According to r2SCAN+rVV10, SrGe3S4 (space group Pm, No. 6) has a density of 4.12 g/cm³, an energy above competing phases of 87 meV/atom and a cohesive energy of 4.10 eV/atom.
At the DFT-LDA level, a (10-12)-oriented surface of Ti5Sn3 (space group P6_3/mcm, No. 193) shows a work function of 4.43 eV.
According to an optimally tuned hybrid (PBE-based), Ga4SiO8 (space group C2/m, No. 12) has a tuned share of exact exchange at short range of 29.5 % and a spread of the Wannier function that it's tuned on of 0.92 Å².
According to DFT (PBEsol), La2SnSb (space group Cmcm, No. 63) has a volume of 32.5 Å³/atom.
According to r2SCAN meta-GGA, delafossite CuRhO2 has a formation energy of -0.81 eV/atom.
According to r2SCAN meta-GGA, EuNb8O14 (space group Pbam, No. 55) has a shear modulus of 105 GPa and a Young's modulus of 267 GPa.
At the DFT (PBEsol) level, TbDy2Pd (space group Pnma, No. 62) shows a shear modulus of 19 GPa and a Young's modulus of 50 GPa.
At the GW (G₀W₀@r2SCAN) level, MgZnSi2P4 (space group I-4, No. 82) (start: r²SCAN) shows a calculated band gap of 2.20 eV.
At the r2SCAN, against HSE06's band edges level, a Co interstitial defect in BaMgO2 (space group P3_121, No. 152) shows a defect's donor level, below the conduction-band bottom of 0.86 eV and a defect's deepest level, from the nearer band edge of 2.27 eV.
According to r2SCAN meta-GGA, BaZnOS (space group Cmcm, No. 63) has a volume of 19.5 Å³/atom. In experiments on it, the volume is 19.47 Å³/atom (240 K, diffraction).
At the G₀W₀@r2SCAN level, half-Heusler TiPtGe (start: r²SCAN) shows a least direct gap by G0W0 from r2SCAN of 2.06 eV and an excess of the least direct gap over the band gap by G0W0 from r2SCAN of 0.86 eV.
According to r2SCAN meta-GGA, YScSi2O7 (space group C2) has a density of 3.75 g/cm³, an energy above competing phases of -1 meV/atom and a cohesive energy of 6.87 eV/atom.